{"formula": "BaSrSbCl", "sg": "No. 160", "xc": "rev-vdW-DF2", "hole conductivity effective mass (directional harmonic mean) [m_e]": 0.521}
{"formula": "La2Ni3AlGe4", "sg": "No. 115", "case": "Ga substituting for Ge (site 1 of 3), x_Ga = 12.5%", "xc": "DFT (r2SCAN)", "average DOS within approximately ±0.4 eV of the Fermi level [states/eV per atom]": 0.408}
{"formula": "Y4Sc2O9", "sg": "No. 12", "case": "neutral O vacancy (next to 3 Sc and 1 Y), 30-site supercell", "xc": "hybrid DFT (HSE06)", "computed largest gap near E_F [eV]": 3.069, "computed HOMO-LUMO energy gap ΔE_HL [eV]": 2.146}
{"formula": "Co4PdPt3", "sg": "No. 8", "xc": "DFT (r2SCAN)", "average DOS within approximately ±0.4 eV of the Fermi level [states/eV per atom]": 0.772, "degree of spin polarisation around E_F [%]": -68.57, "largest on-site spin moment [μ_B]": 2.135}
{"formula": "ZrRu6P4", "sg": "No. 187", "case": "neutral P antisite on the Ru site (4-fold site), 33-site supercell", "xc": "DFT (PBEsol)", "average DOS within approximately ±0.4 eV of the Fermi level [states/eV per atom]": 0.427}
{"formula": "Hf3GaN2", "sg": "No. 194", "case": "neutral B interstitial, 48-site supercell", "xc": "DFT (r2SCAN)", "maximum displacement of a host atom from its unrelaxed position [Å]": 0.290}
{"formula": "YCo2AlC", "sg": "No. 63", "case": "Hf substituting for Y, 1 out of 6", "xc": "hybrid DFT (HSE06)", "remark": "doubtful: it includes the strain energy of another functional's geometry", "substitutional energy [eV]": 0.15}
{"formula": "Mg2VO4", "sg": "No. 227", "xc": "SevenNet-l3i5 (machine-learned potential)", "G_Hill [GPa]": 54.21, "E_Hill [GPa]": 145.4, "C11 [GPa]": 196.4, "C12 [GPa]": 129.8, "C44 [GPa]": 75.17, "polycrystalline Poisson's ratio ν (Hill average)": 0.341}
{"formula": "ordered Mg0.25Zn0.75S0.5Se0.5", "sg": "No. 156", "case": "neutral Se antisite on the S site (site 2 of 4), 64-site supercell", "xc": "DFT (r2SCAN)", "computed largest gap near E_F [eV]": 1.982, "computed HOMO-LUMO energy gap ΔE_HL [eV]": 1.982}
{"formula": "Ta2VO6", "sg": "No. 136", "case": "Al substituting for vanadium, 1 out of 4", "xc": "DFT (r2SCAN)", "remark": "not the ground state", "length of lattice vector a [Å]": 4.740, "lattice constant c [Å]": 9.093, "mean dopant–neighbour distance over the 6 closest atoms [Å]": 1.967, "ΔV/V (per-atom volumes) [%]": -1.507}
{"formula": "6H-lead iodide", "sg": "No. 156", "case": "2D form, thickness 1 layer", "xc": "GLLB-SC", "computed min. direct gap [eV]": 4.589, "expt.": "PbI2 (R-3m): band gap 2.8 eV (film, 2 layers, scanning tunnelling spectroscopy)"}
{"formula": "ordered La4Si0.5Ge2.5", "sg": "No. 82", "case": "Pb substituting for Ge (site 2 of 2), 1 out of 10", "xc": "DFT (PBEsol)", "average DOS within approximately ±0.4 eV of the Fermi level [states/eV per atom]": 0.633}
{"formula": "Sr3Rh2Cu", "sg": "No. 167", "case": "neutral Cu vacancy, supercell size: 24 atoms, reference: pure elements", "xc": "hybrid DFT (HSE06)", "remark": "doubtful: it includes the strain energy of another functional's geometry", "E_f [eV]": 0.55}
{"formula": "La2Ga2Sn", "sg": "No. 127", "case": "Al substituting for Sn, 1 out of 6", "xc": "r2SCAN+SOC", "average DOS within approximately ±0.4 eV of the Fermi level [states/eV per atom]": 0.531}
{"formula": "MnCuFe8Pd4Ni2", "sg": "I4/mmm", "xc": "DFT (PBEsol)", "crystal density [g/cm^3]": 9.596, "average nearest-neighbor distance [Å]": 2.504, "length of lattice vector a [Å]": 3.659, "lattice constant c [Å]": 28.64, "mean interatomic distance between manganese and its 12 nearest neighbouring atoms [Å]": 2.509, "mean interatomic distance between copper and its 12 nearest neighbouring atoms [Å]": 2.509}
{"formula": "germanium diselenide (GeSe2)", "sg": "No. 43", "xc": "DFT (PBEsol)", "enthalpy of formation [eV atom⁻¹]": -0.23, "expt.": "GeSe2 (phase not stated): formation enthalpy -93.2 kJ/mol (298.15 K)"}
{"formula": "ScZrRuFe", "sg": "No. 216", "case": "(110) surface, 11.1 Å slab", "xc": "HSE03", "remark": "doubtful: it includes the strain energy of another functional's geometry", "surface energy γ [J/m²]": 1.40}
{"formula": "Y2Au2Zn2Hg", "sg": "C2/m", "xc": "PET-MAD-S 1.6 (machine-learned potential)", "G_Hill [GPa]": 31.79, "E_Hill [GPa]": 84.97, "highest Γ-point phonon frequency of the simulation cell [1/cm]": 205.6, "E_mix (ref. Y2Au2Zn3 and Y2Au2Hg3, both C2/m) [meV/atom]": -13.49, "polycrystalline Poisson's ratio ν (Hill average)": 0.337, "longitudinal acoustic velocity (polycrystalline average) [km s⁻¹]": 3.516}
{"formula": "NiCu2Sn4", "sg": "No. 166", "case": "(10-11) surface, 10.8 Å slab", "xc": "r2SCAN+rVV10", "surface energy γ [J/m²]": 0.94}
{"formula": "Hf2PtS6", "sg": "No. 164", "case": "neutral Pt vacancy, 36-site supercell", "xc": "rVV10", "computed largest gap near E_F [eV]": 0.315, "computed HOMO-LUMO energy gap ΔE_HL [eV]": 0.315}
{"formula": "TaAgS2", "sg": "No. 194", "case": "(10-10) surface, 14.2 Å slab", "xc": "DFT-LDA", "remark": "doubtful: it includes the strain energy of another functional's geometry", "surface energy γ [J/m²]": 1.26}
{"formula": "MgLa2Zn4Si3", "sg": "No. 21", "xc": "DFT (PBEsol)", "average DOS within approximately ±0.4 eV of the Fermi level [states/eV per atom]": 0.332}
{"formula": "yttrium disilicide (YSi2)", "sg": "No. 191", "case": "(10-11) surface, 15.7 Å slab", "xc": "hybrid DFT (HSE06)", "WF [eV]": 4.06, "expt.": "YSi2 (phase not stated): work function 3.26 eV"}
{"formula": "uranium trisilicide (USi3)", "sg": "No. 221", "case": "Hf substituting for U, x_Hf = 12.5%", "xc": "r2SCAN+SOC", "average DOS within approximately ±0.4 eV of the Fermi level [states/eV per atom]": 0.710}
{"formula": "tantalum carbide (TaC)", "sg": "No. 139", "case": "P substituting for C, -1.6% biaxial strain in the (001) plane, 1/16 doping", "xc": "DFT (r2SCAN)", "average DOS within approximately ±0.4 eV of the Fermi level [states/eV per atom]": 0.278}
{"formula": "ordered Ga0.75Al0.25P0.25Sb0.75", "case": "(11-20) thin film, around 8 Å in thickness, indices relative to the ordered structure's axes, outermost Sb exchanged for As", "xc": "DFT (r2SCAN)", "conduction band minimum below the vacuum level [eV]": 3.95}
{"formula": "ordered Mg0.75Zn0.25Ga", "sg": "No. 2", "case": "neutral Mg antisite on the Ga site, supercell size: 32 atoms, reference: pure elements", "xc": "DFT (PBEsol)", "E_f [eV]": 0.19}
{"formula": "manganese(III) oxide (Mn2O3)", "sg": "No. 206", "case": "neutral Mn vacancy (site 1 of 2), 40-site supercell", "xc": "DFT (PBEsol)", "cell spin magnetic moment [μ_B]": 57, "largest on-site spin moment [μ_B]": 3.325}
{"formula": "Y2AgAl8", "sg": "No. 65", "case": "Zn substituting for Al (site 2 of 3), 1 out of 24", "xc": "MS-PBEl", "average DOS within approximately ±0.4 eV of the Fermi level [states/eV per atom]": 0.321}
{"formula": "SrMg2PtGe", "sg": "No. 107", "case": "Ag substituting for Mg, 1 out of 10", "xc": "DFT (r2SCAN)", "average DOS within approximately ±0.4 eV of the Fermi level [states/eV per atom]": 0.431}
{"formula": "FeGeOSe", "sg": "No. 29", "case": "2D form, thickness 1 layer", "xc": "hybrid DFT (HSE06)", "remark": "not the ground state", "largest on-site spin moment [μ_B]": 3.438}
{"formula": "Zr2CuP", "sg": "No. 38", "case": "neutral Zr antisite on the Cu site, supercell size: 28 atoms, reference: pure elements", "xc": "DFT (r2SCAN)", "E_f [eV]": 2.20}